{"compound": "PtNiSi", "space_group": "F-43m", "method": "SevenNet-l3i5 (machine-learned potential)", "V/N [Å^3/atom]": 14.1}
{"compound": "monoclinic Si5C7", "space_group": "Cm, no. 8", "system": "+0.5% biaxial strain in the (010) plane", "method": "r2SCAN+D3(BJ)", "calculated band gap [eV]": 0.00}
{"compound": "InSbNP", "space_group": "P3m1", "method": "PBE+D3(BJ)", "formation energy per atom [eV atom⁻¹]": 0.32}
{"compound": "cubic LaB6 (lanthanum hexaboride)", "space_group": "Pm-3m, no. 221", "method": "LAK", "V/N [Å^3/atom]": 10.4, "experiment": "volume = 10.26 Å³/atom (diffraction)"}
{"compound": "GeSc2Te4", "space_group": "Cccm", "method": "RPBE", "directionally averaged hole effective mass (harmonic mean) [m_e]": 0.496}
{"compound": "trigonal Ga5AlP4As2", "space_group": "P3m1, no. 156", "system": "+1.6% uniaxial strain along [11-20]", "method": "PBE", "mean transverse normal strain [%]": -0.332}
{"compound": "tetragonal SrPbTi2O6", "space_group": "P4/mmm, no. 123", "system": "+2.4% biaxial strain in the (001) plane", "method": "PBE", "remark": "doubtful", "effective mass of electrons [m_e]": 0.69}
{"compound": "zinc-blende beryllium sulphide", "method": "PBEsol", "V/N [Å^3/atom]": 14.2}
{"compound": "tetragonal CdSnS2", "space_group": "P4/nmm, no. 129", "method": "LDA", "calculated band gap [eV]": 0.00}
{"compound": "YFe3", "space_group": "R-3m", "system": "-0.75% uniaxial strain along [0001]", "method": "r2SCAN", "net spin moment [μB per atom]": 1.63, "experiment": "unstrained YFe3 (R-3m): net moment = 1.22 μB/atom (at a low temperature)"}
{"compound": "Cs2MnS2", "space_group": "Ibam", "system": "+1.5% uniaxial strain along [001]", "method": "PBEsol", "d_max from Cs to its first coordination shell [angstrom]": 4.012, "mean transverse normal strain [%]": -0.386}
{"compound": "In4TeSe2S", "space_group": "Fmm2", "method": "PBE", "V/N [Å^3/atom]": 30.1}
{"compound": "γ-CuI", "space_group": "F-43m", "system": "started as Pc", "method": "GFN1-xTB (tight binding)", "V/N [Å^3/atom]": 29.7, "experiment": "volume = 27.74 Å³/atom (diffraction)"}
{"compound": "trigonal Sn3S4Se2", "space_group": "P3m1, no. 156", "system": "+3.6% biaxial strain in the (0001) plane", "method": "PBE+D3(BJ)", "E_strained − E_unstrained [meV/atom]": 22.44, "mean in-plane stress σ_∥ (positive = tensile) [GPa]": 4.112}
{"compound": "FeCoGeSi", "space_group": "P21", "method": "PBE", "theoretical density [g/cc]": 7.580, "average nearest-neighbor distance [angstrom]": 2.328, "unit cell dimension a [angstrom]": 4.553, "lattice parameter b [angstrom]": 4.549, "c [angstrom]": 4.559, "conventional-cell β [deg]": 90.95}
{"compound": "BaCr4Bi12", "space_group": "Immm", "method": "PBE", "V/N [Å^3/atom]": 29.8}
{"compound": "rhombohedral SnGeO2", "space_group": "R-3m, no. 166", "method": "MACE-MPA-0 (machine-learned potential)", "formation energy per atom [eV atom⁻¹]": -0.85}
{"compound": "gamma-pentatantalum trisilicide", "method": "PET-MAD-S 1.6 (machine-learned potential)", "formation energy per atom [eV atom⁻¹]": -0.55, "experiment": "Ta5Si3 (I4/mcm): formation enthalpy = -76 kcal/mol, or -0.412 eV/atom (298 K)"}
{"compound": "tetragonal MnFeNi4Pd2", "space_group": "P-4m2, no. 115", "method": "PET-OMat-S (machine-learned potential)", "V/N [Å^3/atom]": 12.4}
{"compound": "InGaNSb", "space_group": "Cm", "method": "PET-MAD-S 1.6 (machine-learned potential)", "remark": "without LO-TO splitting", "ω_max(Γ) [1/cm]": 559}
{"compound": "LaLuO3", "space_group": "P3m1", "method": "PBEsol", "remark": "without LO-TO splitting", "ω_max(Γ) [1/cm]": 528}
{"compound": "monoclinic ZrTiO4 (zirconium titanate)", "space_group": "Pc, no. 7", "method": "PBE", "average of the 7 shortest interatomic distances from the Zr site [angstrom]": 2.169}
{"compound": "tetragonal LiZn4PBi2", "space_group": "P4/mmm, no. 123", "method": "PBEsol+D3", "remark": "doubtful", "density of electronic states g(E) within roughly 0.2 eV on either side of the Fermi level [states/eV per atom]": 0.182}
{"compound": "orthorhombic TiTaGe2Si2", "space_group": "F222, no. 22", "method": "r2SCAN", "formation energy per atom [eV atom⁻¹]": -0.37}
{"compound": "tetragonal BaSnTi2O6", "space_group": "P4/mmm, no. 123", "method": "PBE", "remark": "without LO-TO splitting", "ω_max(Γ) [1/cm]": 671}
{"compound": "monoclinic KNaH2Te2", "space_group": "Pm, no. 6", "method": "PBE", "directionally averaged hole effective mass (harmonic mean) [m_e]": 0.643}
{"compound": "rhombohedral BiAlO3", "space_group": "R3m, no. 160", "system": "-3% biaxial strain in the (0001) plane", "method": "PBE", "effective mass of electrons [m_e]": 0.30}
{"compound": "α-Si3N4", "space_group": "P31c", "system": "-2.4% biaxial strain in the (0001) plane", "method": "SevenNet-0 (machine-learned potential)", "V/N [Å^3/atom]": 10.3, "experiment": "unstrained Si3N4 (P31c): volume = 10.49 Å³/atom (diffraction)"}
{"compound": "Ru4GeSi3", "space_group": "R3", "system": "+2.4% biaxial strain in the (11-20) plane", "method": "PBEsol", "remark": "doubtful: the gap is so narrow that the bands may be crossed or inverted", "calculated lowest direct bandgap [eV]": 0.193}
{"compound": "cubic perovskite SrNbO3", "space_group": "Pm-3m, no. 221", "method": "PBE", "longitudinal sound speed in the polycrystalline material [km s⁻¹]": 7.212, "shear sound speed (polycrystalline) [km s⁻¹]": 3.949, "θ_D^el [K]": 551.8}
{"compound": "trigonal PbGe", "space_group": "P3m1, no. 156", "method": "PBE", "theoretical density [g/cc]": 6.998, "average nearest-neighbor distance [angstrom]": 2.701, "unit cell dimension a [angstrom]": 4.484, "c [angstrom]": 15.25, "average of the 4 shortest interatomic distances from the Pb site [angstrom]": 2.894}
{"compound": "monoclinic Rb4Si2GeCS2", "space_group": "Cm, no. 8", "method": "PBEsol+D3(BJ)", "effective mass of electrons [m_e]": 0.60}